DFT results

Crystal  Symmetry  System  experiment  Functional  Remark  Result
rhombohedral CIn₄Cl₆O  #160  -  -  rVV10  doubtful  hole mass (harmonic mean over directions) 1.151 m_e
tetragonal BaSrCa₂Sb₂O  #107  -2.4% (001) biaxial strain  -  r²SCAN  -  calculated smallest direct gap 0.904 eV
monoclinic RbKAgAs  #11  -  -  HSE06  -  volume 32 Å³/atom
Cd5Mg3Se4Te4  R3m  -  -  HSEsol  -  calculated band gap 1.2 eV
HfNbCu2Si4  P4mm  -  -  HSE06  -  calculated band gap 0.0 eV
monoclinic HgSn₃S₂Te₂  #8  -  -  PBEsol  -  formation energy -0.2 eV/atom
tetragonal Ag₂AuCu  #123  -  -  OFR2  -  density of states within about 0.2 eV of the Fermi level 0.269 states/eV per atom; mean Fermi velocity 9.977 10⁵ m/s
rock-salt SnTe  #225  -  volume 31.45 Å³/atom (diffraction)  r²SCAN  -  volume 32 Å³/atom
CsSiS3  P-1  -  -  r²SCAN  -  lowest optical phonon at the zone centre (negative if imaginary) 52.17 cm⁻¹
tetragonal Ba₃CoN₂O  #123  -  -  r²SCAN  without LO-TO splitting  highest zone-center phonon 719 cm-1
Sr4Ag2N  I4/mmm  -  -  PBEsol  -  density of states within about 0.2 eV of the Fermi level 0.495 states/eV per atom; shear modulus (Hill average) 15.28 GPa; Young's modulus (Hill average) 39.84 GPa; elastic constant C11 68.38 GPa; elastic constant C12 12.23 GPa; elastic constant C13 21.75 GPa
tetragonal CaPtSi₃  #107  -  -  PBEsol  -  volume 17 Å³/atom
monoclinic KGaSe₂  #15  +0.8% (001) biaxial strain  -  LDA  -  energy relative to the unstrained cell 0.429 meV/atom; mean in-plane stress, positive in tension 0.298 GPa
tetragonal Cr₃S₂  #139  -  -  BEEF-vdW  -  density of states within about 0.2 eV of the Fermi level 1.260 states/eV per atom
rhombohedral InAl₄Sb₃As₂  #160  -  -  SevenNet-0 (machine-learned potential)  -  lowest optical phonon at the zone centre (negative if imaginary) 33.16 cm⁻¹
monoclinic Na₅H₄F  #12  -  -  SevenNet-l3i5 (machine-learned potential)  -  formation energy -0.7 eV/atom
Hf2CrN3  Immm  -0.75% biaxial strain in the (001) plane  -  r²SCAN  -  lowest optical phonon at the zone centre (negative if imaginary) 133.3 cm⁻¹
Ga2AlNP2  Imm2  -  -  PBEsol  -  longitudinal speed of sound in a polycrystal 6.807 km/s; transverse speed of sound in a polycrystal 3.853 km/s; elastic Debye temperature 500.1 K
ZrSnS2Se2  P-3m1  -  -  BEEF-vdW  -  volume 27 Å³/atom
hexagonal Sr₂AuGa₃  #187  -  -  PBEsol  -  lowest optical phonon at the zone centre (negative if imaginary) 58.34 cm⁻¹; resistivity from phonons at 300 K (in the basal plane) 37.18 μΩ cm; resistivity from phonons at 300 K (along c) 41.23 μΩ cm; electron-phonon coupling constant λ 0.618; electrons' mean free path at 300 K 4.122 nm
rhombohedral Na₂ScInBr₆  #146  -  -  optPBE-vdW  -  electron effective mass 2.53 m_e
monoclinic Zn₂Ga₂Sn₂Bi₅Sb  #5  -  -  r²SCAN  -  volume 33 Å³/atom
monoclinic TiTe₃  #11  under 4 GPa pressure  -  HSE06+D3(BJ)  -  lowest optical phonon at the zone centre (negative if imaginary) 48.91 cm⁻¹
cubic Ti₃Te  #221  -  -  HISS  doubtful  mean Fermi velocity 3.171 10⁵ m/s